Computed values

* Mg2Cd4ZnHgTe8 (space group Imm2): PBE+D3(BJ) reciprocal of the direction-averaged inverse hole effective mass 0.150 m_e
* chalcopyrite BeSnAs2 (110) (space group I-42d), 15.8 Å film: GGA-PBEsol computed band-gap energy 0.3 eV
* Ca2Zn2S3Se (space group P3m1), (11-20) surface, 10.4 Å film: CHGNet 0.3.0 (machine-learned potential) surface formation energy 0.3 J/m^2
* FeNi (space group P-6m2): GGA-PBE magnetic moment 1.6 μB/atom; vs experiment: Fe0.5Ni0.5 (alloy, Fm-3m): saturation moment per atom = 1.65 μB (magnetisation)
* wurtzite-derived ZnSiN2 (100), 7.9 Å film: DFT-LDA (remark: doubtful: it includes the strain energy of another functional's geometry) surface formation energy 2.4 J/m^2
* TiAuCu2 (110) (space group P4/mmm), 8.9 Å film: GGA-PBEsol E_vac − EF 4.5 eV
* Yb4SO3 (space group Pm-3m): GGA-PBE (remark: doubtful) θD from elastic constants 349.2 K
* Na2Mn3O7 (space group P-1), hydrogen substitutional on oxygen (site 5 of 7), 1 in 14: GGA-PBEsol net μ_spin per cell 19 μ_B, maximum site-projected spin moment 2.768 μ_B